Computed values

[DFT (PBEsol)] Zn₂Cd₄SSe₅ (P3m1), Mg_Zn center (site 2 of 2), 1-in-6 replacement: energy of substitution = -1.22 eV
[HSE06@PBE] tetragonal thallium indium diselenide, (101) surface, d_slab = 7.8 Å: calculated energy band gap = 1.91 eV; vs expt.: bulk TlInSe2 (I4/mcm): band gap 1.12 eV (thermal gap from electrical transport)